{"formula": "Li-Mg compound Li2Mg", "sg": "Cmcm, no. 63", "case": "same cell size and shape as Li2In", "xc": "r²SCAN", "bulk elastic modulus [GPa]": 29}
{"formula": "Pb2TiSnO6 (lead titanium tin oxide)", "sg": "Pmm2, no. 25", "case": "under biaxial strain of +1.5% in the (100) plane, other dimensions fixed", "xc": "PBE", "remark": "doubtful", "harmonic mean of the directional hole effective masses [m₀]": 0.683}
{"formula": "NiSnSe (nickel tin selenide)", "sg": "P213, no. 198", "xc": "PBE", "DOS within ~0.4 eV of E_F [states/eV per atom]": 0.369}
{"formula": "SrLaFe2O6", "sg": "P4/mmm", "case": "no spin", "xc": "PBEsol", "remark": "doubtful", "total energy with respect to the ferromagnetically initialised solution [meV per Fe atom]": 742.3}
{"formula": "SnCs2BrI5", "sg": "I4mm, no. 107", "xc": "LDA", "formation energy per atom [eV/atom]": -1.32}
{"formula": "beta-Sn3N4", "sg": "P63/m", "xc": "PBEsol", "formation energy per atom [eV/atom]": 0.15}
{"formula": "InGaTe2 (indium gallium telluride)", "case": "two-dimensional crystal", "xc": "LDA", "remark": "doubtful", "electron affinity (EA) [eV]": 4.14}
{"formula": "AuCuIn4", "sg": "I422", "xc": "PBEsol", "formation energy per atom [eV/atom]": -0.10}
{"formula": "H2FeO2", "sg": "P-3m1", "xc": "rVV10", "mean atomic volume [Å³/atom]": 8.3, "experimental value": "H2FeO2 (Cmcm): volume = 7.45 Å³/atom (diffraction)"}
{"formula": "Ti-Ta-Co-Cu compound Ti3Ta2Co4Cu", "sg": "P4mm, no. 99", "case": "same cell size and shape as Ti3Ta2Ru4Cu", "xc": "PBEsol", "DOS within ~0.2 eV of E_F [states/eV per atom]": 1.059, "spin polarisation near the Fermi level [%]": 25.21, "highest spin magnetic moment among all atomic sites [Bohr magnetons]": 1.200}
{"formula": "Al2Ga2N3P", "sg": "Cm, no. 8", "xc": "MACE-MPA-0 (machine-learned potential)", "mean atomic volume [Å³/atom]": 13.5}
{"formula": "Hg5S3SeTe", "sg": "R3m, no. 160", "case": "same cell size and shape as Cd5S3SeTe", "xc": "PBEsol", "mean nearest-neighbour (NN) spacing [Å]": 2.573, "mean bond length between the Hg site and its 4 nearest neighbours [Å]": 2.609}
{"formula": "HfZr3O8 (hafnium zirconium oxide)", "sg": "Pmm2, no. 25", "case": "uniaxial strain ε = -1.2% along [001]", "xc": "HSE06@PBE", "computed electronic band gap [eV]": 6.07}
{"formula": "cubic lanthana", "sg": "Ia-3, no. 206", "case": "under biaxial strain of +2.4% in the (111) plane, other dimensions fixed", "xc": "r²SCAN", "ΔE vs. the undeformed cell [meV/atom]": 16.84, "average in-plane stress (tensile positive) [GPa]": 5.745}
{"formula": "cubic RbGeBr3", "sg": "Pm-3m", "xc": "LDA", "remark": "without LO-TO splitting", "highest phonon wavenumber at q = 0 (without LO–TO splitting) [cm-1]": 93}
{"formula": "Al4TeSe2S", "case": "sheet", "xc": "PBEsol", "remark": "doubtful", "E_vac − E_VBM [eV]": 5.33}
{"formula": "magnesium germanium nitride", "sg": "P3m1, no. 156", "case": "uniaxial strain ε = +1.5% along [0001]", "xc": "r²SCAN", "unit-cell parameter a [Å]": 3.200, "c [Å]": 5.433, "density [g/cm^3]": 4.305, "mean nearest-neighbour (NN) spacing [Å]": 1.877, "d_min(Mg–first shell) [Å]": 1.989, "first-shell Mg bond distance (max.) [Å]": 2.181, "experimental value": "unstrained MgGeN2 (Pna21): density = 4.41 g/cm³ (X-ray density, X-ray powder diffraction)"}
{"formula": "WMoN2 (tungsten molybdenum nitride)", "sg": "P3m1, no. 156", "case": "ε_biax = +2.4% in the (0001) plane", "xc": "PBE", "computed electronic band gap [eV]": 0.00}
{"formula": "Hf2TaNiSi4", "sg": "Pm", "xc": "PBEsol", "DOS within ~0.2 eV of E_F [states/eV per atom]": 0.443}
{"formula": "Ni-Ag-Cu-Ga compound Ni2Ag3Cu2Ga", "sg": "Pmmm, no. 47", "case": "ε_biax = -3% in the (001) plane", "xc": "SCAN", "density of states at the Fermi level [states/eV per atom]": 0.284}
{"formula": "galena (lead(II) sulfide)", "sg": "Fm-3m, no. 225", "case": "under biaxial strain of +2.25% in the (001) plane, other dimensions fixed", "xc": "GW (G₀W₀@PBE)", "computed electronic band gap [eV]": 0.93, "experimental value": "unstrained PbS (Fm-3m): band gap = 0.41 eV (direct)"}
{"formula": "Nb2Ta2CN3", "sg": "I4/mmm, no. 139", "case": "ε_biax = -1.5% in the (001) plane", "xc": "PBEsol", "DOS within ~0.2 eV of E_F [states/eV per atom]": 0.425, "ΔE vs. the undeformed cell [meV/atom]": 13.89, "average in-plane stress (tensile positive) [GPa]": -14.16}
{"formula": "Hf2ZrCN2", "sg": "C2/m", "case": "C2/m order", "xc": "PBEsol", "remark": "doubtful: it includes the strain energy of another functional's geometry", "energy relative to the ordered C2 structure [meV/atom]": -0.594}
{"formula": "Ca2TiSnO6 (calcium titanium tin oxide)", "sg": "Pmm2, no. 25", "xc": "PBEsol", "remark": "doubtful", "harmonic mean of the directional hole effective masses [m₀]": 1.639}
{"formula": "PbSnO3", "sg": "Cmcm", "case": "on the lattice of PbGeO3", "xc": "MACE-MPA-0+D3(BJ) (machine-learned potential)", "lowest ω_opt(Γ) (< 0 if imaginary) [cm-1]": 57.47}
{"formula": "InAlS3 (indium aluminum sulfide)", "sg": "R32, no. 155", "xc": "LDA", "effective mass of electrons [m₀]": 0.13}
{"formula": "Ge5Sn7", "sg": "Pmm2, no. 25", "xc": "GFN1-xTB (tight binding)", "lowest ω_opt(Γ) (< 0 if imaginary) [cm-1]": 15.92}
{"formula": "BAlNP", "sg": "R3m, no. 160", "xc": "PBEsol", "remark": "without LO-TO splitting", "highest phonon wavenumber at q = 0 (without LO–TO splitting) [cm-1]": 858}
{"formula": "Ni-In compound NiIn2", "sg": "P-3m1, no. 164", "xc": "MACE-MPA-0 (machine-learned potential)", "remark": "without LO-TO splitting", "highest phonon wavenumber at q = 0 (without LO–TO splitting) [cm-1]": 174}
{"formula": "Ir-Sn compound IrSn2", "sg": "Fm-3m, no. 225", "xc": "PBE", "mean atomic volume [Å³/atom]": 22.1, "experimental value": "volume = 21.22 Å³/atom (diffraction)"}
{"formula": "chalcopyrite-type zinc tin antimonide", "case": "+1.6% strain along the [001] axis, no transverse cell relaxation", "xc": "PBEsol", "lowest ω_opt(Γ) (< 0 if imaginary) [cm-1]": 45.49}
{"formula": "Mg3Zn4O7 (magnesium zinc oxide)", "sg": "Cm, no. 8", "case": "ordering with Cm symmetry, 43% of pairs unlike", "xc": "PBE+D3(BJ)", "remark": "doubtful: it includes the strain energy of another functional's geometry", "E − E(Cm order, 48% unlike pairs) [meV/atom]": 0.907}